formula; symmetry; system; experiment; method; result
(11-20)-oriented Mg2PCl surface; P3m1, No. 156; film thickness 7.9 Å; -; HSE06@PBE; E_vac − E_CBM 3.20 eV
(11-20)-oriented NiAs-type PtSn surface; P6_3/mmc, No. 194; film thickness 8.2 Å; -; r2SCAN; mean density of states in a window of roughly ±0.2 eV centred on EF 0.568 states/eV per atom
BC8 silicon; -; -; volume = 18.26 Å³/atom (diffraction); PET-MAD-S 1.6 (machine-learned potential); atomic volume 18.4 Å³ per atom
(11-20)-oriented ordered In0.6Ga0.2Al0.2Sb surface; R3m, No. 160; film thickness 9.0 Å; -; r2SCAN; theoretical bandgap energy 1.01 eV